First-principles data

Crystal	Space group	System	Method	Remark	Result	expt.
N<sub>5</sub>NbY<sub>4</sub>	I4	(110) facet, 5.3 Å film	HSE06	doubtful: it includes the strain energy of another functional's geometry	surface energy 1.77 J/m^2	-
Ni<sub>8</sub>V	I4/mmm	(101) facet, 9.4 Å film	MACE-MPA-0 (machine-learned potential)	-	surface energy 2.81 J/m^2	-
PtSbSe	P2<sub>1</sub>3	-	r2SCAN	-	unit-cell edge length a 6.391 Å	a = 6.33 Å
YbBr<sub>2</sub> (ytterbium dibromide)	Pbca	(010) facet, 13.5 Å film	r2SCAN	-	surface energy 0.45 J/m^2	-
S<sub>5</sub>TeZr<sub>3</sub>	P31m	free-standing 2D crystal, 2 layers	r2SCAN+D3(BJ)	-	cleavage energy E<sub>cl</sub> 0.32 J/m^2	-
Cd<sub>3</sub>MgSe<sub>6</sub>Zn<sub>2</sub>	P3m1	-	vdW-DF-cx	-	calculated maximum gap around the Fermi energy 0.746 eV; calculated energy of the lowest unoccupied state relative to the highest occupied state 0.746 eV	-
Ni<sub>2</sub>Sn<sub>3</sub>	-	(0001)-oriented film, about 12 Å thick	HSE06	doubtful	electronic density of states near the Fermi level (within about 0.2 eV) 0.358 states/eV per atom	-
GaRu<sub>3</sub>Sc<sub>4</sub>	R-3m	(10-10) facet, 3.9 Å film	r2SCAN	-	surface energy 1.80 J/m^2	-
Ni<sub>8</sub>Pt	I4/mmm	(110) facet, 10.6 Å film	r2SCAN	-	surface energy 2.58 J/m^2	-
Ag<sub>5</sub>ScY<sub>4</sub>	P4/mmm	(110) facet, 5.0 Å film	HSE06	-	calculated electronic band gap 0.00 eV	-
CsLaSTe	R3m	point defect Va<sub>Te</sub>[0], 28-atom cell, from the pure elements	MACE-MPA-0 (machine-learned potential)	-	formation energy E<sub>f</sub> 2.85 eV	-
BaGeO<sub>5</sub>Zr	C2/c	point defect Al<sub>Ge</sub>, 1 in 4	PBEsol	-	calculated maximum gap around the Fermi energy 3.365 eV; calculated energy of the lowest unoccupied state relative to the highest occupied state 0.250 eV	-
Ag<sub>5</sub>Ca	F-43m	point defect Va<sub>Ca</sub>[0], 24-atom cell	r2SCAN	doubtful	electronic density of states near the Fermi level (within about 0.4 eV) 0.294 states/eV per atom	-
Cu<sub>3</sub>Ni<sub>2</sub>Y<sub>2</sub>	C2/m	(100) facet, 8.8 Å film	BEEF-vdW	-	electronic density of states near the Fermi level (within about 0.2 eV) 0.594 states/eV per atom	-
HfSb<sub>2</sub>ScTi<sub>2</sub>	I4mm	(100) facet, 7.9 Å film	SevenNet-l3i5 (machine-learned potential)	-	surface energy 1.19 J/m^2	-
corundum-type Ti2O3	R-3c	Y substituting for Ti, 1 in 16	r2SCAN	-	electronic density of states near the Fermi level (within about 0.4 eV) 0.464 states/eV per atom	-